According to LDA+U, LaRu₂Si₂ in I4/mmm, #139 has a volume of 17.0 Å³/atom. At the MACE-MPA-0 (machine-learned potential) level, CaMn2P2 in I4/mmm (-1% biaxial strain in the (001) plane) shows a volume of 14.7 Å³/atom. According to HSE, HfNi₇ in P6̄m2, #187 (remark: doubtful: the cell isn't fully relaxed) has a volume of 12.2 Å³/atom. According to r²SCAN, Ba₄Hf₃O₁₀ in I4/mmm, #139 (uniaxial strain ∥ [001]: -3%) has a volume of 15.1 Å³/atom. According to HSE, GaNbO₄ in C2/m, #12 (uniaxial strain ∥ [100]: +1.5%) has a volume of 12.5 Å³/atom. When unstrained GaNbO4 (C2) is measured, the volume is 12.59 Å³/atom (diffraction). According to DFT-LDA, Ba2SnTe3 in P-3m1 has a volume of 37.1 Å³/atom. According to MEAM (force field), L12 TiPd₃ in Pm3̄m, #221 (+1.2% isotropic strain within the (111) plane) has a volume of 15.1 Å³/atom. Experiment gives unstrained TiPd3 (Pm-3m) a volume of 13.94 Å³/atom (diffraction). At the GGA-PBEsol level, calcium ferrite-type CaAl₂O₄ in Pnma, #62 (at p = 4 GPa) shows a volume of 9.2 Å³/atom. As measured, CaAl2O4 (P21/c) at ambient pressure has a volume of 12.76 Å³/atom (diffraction). At the GGA-PBEsol level, HgPb3Se2Te2 in R3m shows a volume of 29.3 Å³/atom. According to PET-OMat-S (machine-learned potential), TiNb₅C₃ in R3, #146 has a volume of 14.1 Å³/atom. According to rev-vdW-DF2, NiPdSn2S6 in Cm has a volume of 22.7 Å³/atom. At the rVV10 level, C₄H₅NO₄S in P1̄, #2 (-1% isotropic strain within the (100) plane) shows a volume of 9.9 Å³/atom. When unstrained C4H5NO4S (P-1) is measured, the volume is 10.29 Å³/atom (150 K, diffraction).